Calculated properties

Within r²SCAN+rVV10, K2CuTaSe4 (Fddd) is found to have a volume of 28.5 Å³ per atom. As measured, it has a volume of 28.92 Å³/atom (293 K, diffraction).